PBEsol gives CaS3 (Pmm2, No. 25) a heat of formation of -0.90 eV atom⁻¹.
PBE gives a freestanding sheet of SnS (on the lattice of SnSe) (remark: doubtful: a control may not isolate what it is meant to, or may not be quite as described) a computed band gap of 1.62 eV.
GW (G0W0@PBE) gives ScInN2 (P4/mmm) (+1.2% uniaxial strain along [110]) a computed band gap of 0.79 eV.
PBE gives Ta2NbN3 (P-6) (-3.6% biaxial strain in the (0001) plane, other dimensions held) a strain-induced change in total energy of 72.69 meV/atom and a mean in-plane normal stress in the tension-positive convention of -30.10 GPa.
rVV10 predicts that Pb6C5Ge (P3m1, No. 156) has a mean atomic volume of 21.8 A^3/atom.
r2SCAN predicts that Cd3HgTe4 (Pm) has a computed direct band gap of 0.602 eV. In experiments on Cd0.75Hg0.25Te (alloy, F-43m), the optical gap is 1.03 eV (film, electrodeposited, annealed at 300 C, optical absorption).
PBEsol predicts that Zn2Sn3O8 (P63mc, No. 186) (-3% biaxial strain in the (0001) plane, other dimensions held) has a CBM effective mass of 0.24 mₑ.
LDA predicts that anatase TiO2 (I41/amd) (+2% biaxial strain in the (001) plane) (remark: without LO-TO splitting) has a highest-frequency Γ mode without LO–TO splitting of 593 cm-1. Experimentally, unstrained TiO2 (anatase, I41/amd) has a highest zone-centre phonon of 639 cm⁻¹ (powder, Raman).
mBJ gives beta-quartz GeO2 (P6222, No. 180) a computed direct band gap of 6.063 eV. Experiment gives GeO2 (rutile, P42/mnm) a band gap of 4.6 eV (single crystal, spectroscopic ellipsometry).
PBEsol predicts that YScAlN3 (I4mm, No. 107) has a calculated density of 4.815 g/cc, a mean nearest-neighbor separation of 2.063 angstrom, an a-axis lattice constant of 3.234 angstrom, a cell parameter along the c axis of 13.38 angstrom and an average of the 6 shortest interatomic distances from the Al site of 2.205 angstrom.
SevenNet-0 (machine-learned potential) gives MoReC2Se2 (P2/m, No. 10) (remark: doubtful: it relaxed to a cell whose proportions differ from the given one's by over 8%; without LO-TO splitting) a highest-frequency Γ mode without LO–TO splitting of 765 cm-1.
PBEsol predicts that ScInAlN3 (I4mm, No. 107) has an a-axis lattice constant of 3.153 angstrom, a cell parameter along the c axis of 13.14 angstrom, a calculated density of 5.818 g/cc, a mean nearest-neighbor separation of 2.078 angstrom, a shortest bond length from N to its first coordination sphere of 2.034 angstrom and a maximum distance from N to its first-shell neighbors of 2.427 angstrom.
PET-OMAD-S (machine-learned potential) predicts that AgSr2CBr (P4/mmm) (remark: without LO-TO splitting) has a highest-frequency Γ mode without LO–TO splitting of 656 cm-1.
MACE-MPA-0 (machine-learned potential) predicts that MoCoSi2 (P4/mmm, No. 123) has a mean atomic volume of 12.2 A^3/atom.
PBEsol gives In6ClBr5 (C2/m) a heat of formation of -0.70 eV atom⁻¹.
MS2 gives AgCuAu2 (P4/mmm, No. 123) a computed band gap of 0.00 eV.